According to r²SCAN, PtNi$_{3}$Al$_{4}$ (#65) has a density of states within about 0.2 eV of the Fermi level of 0.355 states/eV per atom. According to LDA, Ru2GeSi (P21) (remark: doubtful: the gap is so narrow that the bands may be crossed or inverted) has a calculated smallest direct gap of 0.276 eV. Experiment gives RuSi0.5Ge0.5 (alloy, P213) a band gap of 0.2 eV (electrical transport). According to PBE+D3(BJ), ordered W$_{0.5}$Mo$_{0.5}$S$_{2}$ (#59) has a lattice constant a of 3.152 Å, a lattice constant b of 12.10 Å, a lattice constant c of 5.459 Å, a density of 6.510 g/cm³, a mean distance to the nearest neighbour of 2.402 Å and a mean distance from W to its 6 nearest neighbours of 2.403 Å. At the PBEsol+D3(BJ) level, the (110) surface of MgZnO2 (P4/mmm) (8.5 Å film) shows an ionization potential of 4.40 eV. According to LDA, neutral $\mathrm{V_{Se}}$ (next to 3 Ge and 3 Sb) in GeBiSbSe$_{4}$ (#160) (28-atom cell, μ$_{i}$ = μ$_{i}$(pure element)) has a formation energy of 1.85 eV. According to r²SCAN, a neutral Cu vacancy in CuGaS2 (Pmn21) (32-atom cell) has a density of states within about 0.4 eV of the Fermi level of 0.120 states/eV per atom. According to GGA-PBE, NiRhCuAl (#25) (remark: doubtful: it includes the strain energy of another functional's geometry) has a formation energy of -0.25 eV per atom. At the r²SCAN+rVV10 level, a 2D slab of graphite (C) (#194) (1 ML) shows a mean distance to the nearest neighbour of 1.418 Å, a height between the outermost atoms of 0.000 Å and a lattice constant a of 2.456 Å. According to LDA, AlGa$_{3}$P$_{3}$As (#8) has a volume of 20.6 Å³ per atom. According to r²SCAN, B2 HfRu (1 1 0) (#221) (film thickness 9.1 Å) has a work function of 4.45 eV. At the GGA-PBEsol level, TiPd$_{2}$Zn (1 1 0) (#123) (film thickness 9.1 Å) shows a calculated band gap of 0.00 eV. According to PET-MAD-S 1.6 (machine-learned potential), CuIn$_{2}$PS$_{2}$ (1 0 0) (#119) (film thickness 8.0 Å) has a surface energy of 0.60 J/m². According to GGA-PBEsol, Cd$_{3}$TeS$_{2}$ (#36) (remark: doubtful) has a mean electronic relative permittivity of 7.285 and a long-wavelength refractive index (mean over directions) of 2.699. According to GGA-PBEsol, CaF2-type PtGa$_{2}$ has a volume of 17.3 Å³ per atom. As measured, PtGa2 (Fm-3m) has a volume of 17.21 Å³/atom (diffraction). At the r²SCAN level, GaAl$_{3}$Sb$_{3}$As (#6) shows a longitudinal speed of sound in a polycrystal of 4.881 km/s, a transverse speed of sound in a polycrystal of 2.798 km/s and an elastic Debye temperature of 306.1 K. According to SevenNet-0 (machine-learned potential), gamma-LiAlO$_{2}$ (0 0 1) (film thickness 7.8 Å) has a surface energy of 1.56 J/m².